formula  space group  system  measured  method  remark  result
CuCoGaO4  Imma  Ge substituting for Co, 1 in 4  -  DFT (r2SCAN)  not the ground state  largest on-site spin moment 2.768 Bohr magnetons
2H-copper(I) aluminate(10-10) surface  -  d_slab = 12.3 Å  -  PBEsol+U  -  calculated direct gap Eg,dir 2.404 eV
wolframite-type nickel(II) molybdate  P2/c  copper-for-nickel substitution, 1-in-4 replacement  undoped NiMoO4 (P2/c): band gap = 1.7 eV (polycrystal, 295 K, optical reflectance edge)  DFT (r2SCAN)  not the ground state  calculated largest energy gap near the Fermi level 0.630 eV; calculated HOMO-LUMO gap 0.388 eV
rhombohedral Cu₅Pt₃  R-3m  neutral vacancy on the platinum sublattice, supercell of 32 atoms  -  r²SCAN+D3(BJ)  -  D(E) averaged from about 0.4 eV below to about 0.4 eV above EF 0.491 states/eV per atom
orthorhombic In₂NiCa(0 0 1) surface  Cmcm  d_slab = 7.5 Å  -  r²SCAN+rVV10  doubtful  D(E) averaged from about 0.2 eV below to about 0.2 eV above EF 0.629 states/eV per atom
tetragonal NiNa₂KO₂  I4/mmm  neutral vacancy on the sodium sublattice, supercell of 30 atoms  -  r²SCAN+rVV10  doubtful: the average over energy may be far from the value at the Fermi level itself, and can even change the other way  D(E) averaged from about 0.4 eV below to about 0.4 eV above EF 0.277 states/eV per atom; spin polarisation in the vicinity of the Fermi level -98.99 %
Pt5Ag  Cmmm  (010) surface, 11.8 Å film  -  PET-OMAD-S (machine-learned potential)  -  surface energy γ 2.12 J m-2
tetragonal GaIn₄Hf₂  P4/mbm  neutral indium-on-hafnium antisite, supercell of 28 atoms  -  DFT (LDA)  -  D(E) averaged from about 0.4 eV below to about 0.4 eV above EF 0.495 states/eV per atom
monoclinic In₇P₄As₃  Cm  -  -  PET-MAD-S 1.6 (machine-learned potential)  -  heat of formation -0.37 eV atom⁻¹
orthorhombic RaLi₂GeTe₂Se₂  Fmm2  -  -  hybrid DFT (HSE06)  -  mass per unit volume 5.036 g/cm³; average nearest-neighbour interatomic distance 2.656 Å; a 10.08 Å; length of lattice vector b 10.68 Å; lattice constant c 8.891 Å; Se–neighbour distance averaged over the 3 closest atoms 2.640 Å
rhombohedral Al₂TaTi₄C₃  R3m  boron-for-carbon substitution (site 3 of 3), 1-in-12 replacement  -  DFT-PBEsol  -  ΔE_sub 1.49 eV
orthorhombic GaIn₂As₃(1 1 0) surface  C222₁  d_slab = 17.0 Å  -  hybrid DFT (HSE06)  -  calculated direct gap Eg,dir 1.361 eV
tetragonal FeMnTi₂  P4/mmm  -  -  DFT-PBEsol  -  longitudinal wave velocity of the polycrystalline aggregate 6.816 km s⁻¹; S-wave velocity of the polycrystalline material 3.592 km s⁻¹; Debye temperature (elastic) 514.2 K
hexagonal NiMgP  P6₃/mmc  sulfur-for-phosphorus substitution, 1-in-8 replacement  -  DFT (r2SCAN)  -  D(E) averaged from about 0.4 eV below to about 0.4 eV above EF 0.428 states/eV per atom
rhombohedral Bi₄Pd₄Te₃Se  R3  -  -  SCAN  doubtful: it includes the strain energy of another functional's geometry  PdBiSe–PdBiTe mixing energy (P213 endmembers as reference) 6.921 meV per atom
Mg2BiN  R-3m  -  -  PET-MAD-S 1.6 (machine-learned potential)  -  average volume per atom 17.6 A^3/atom
tetragonal NiFeCaAs₂(1 0 0) surface  I-4m2  d_slab = 4.0 Å  -  DFT-PBEsol  not the ground state; doubtful: this method may have relaxed the cell to another structure than the given one  magnetic moment per atom 0.39 μ_B/atom
InGaAl2O6  R3m  Mg substituting for Ga, 1 in 4  -  DFT-PBEsol  -  ΔE_sub 0.33 eV
trigonal MoVC  P3m1  -  -  DFT (r2SCAN)  -  D(E) averaged from about 0.2 eV below to about 0.2 eV above EF 0.473 states/eV per atom; average band velocity magnitude at EF 4.856 10⁵ m/s
monoclinic TlKS  P2₁/m  -  -  DFT (LDA)  -  calculated direct gap Eg,dir 1.622 eV
tetragonal Y₂MgS₃(1 0 0) surface  I4/mmm  d_slab = 7.6 Å  -  DFT (r2SCAN)  doubtful  D(E) averaged from about 0.2 eV below to about 0.2 eV above EF 0.357 states/eV per atom
Ta3Si2  P4/mbm  neutral O interstitial, 30-atom cell, Si-rich  -  DFT (LDA)  doubtful: it includes the strain energy of another functional's geometry  formation energy -2.60 eV
hexagonal lithium potassium sulphate  P6₃  nitrogen-for-oxygen substitution (2-fold site), 1-in-24 replacement  -  SevenNet-0 (machine-learned potential)  -  ΔE_sub 4.50 eV
Li2SiO3  Cmc21  (110) surface, 9.3 Å film  -  SevenNet-l3i5 (machine-learned potential)  -  surface energy γ 0.91 J m-2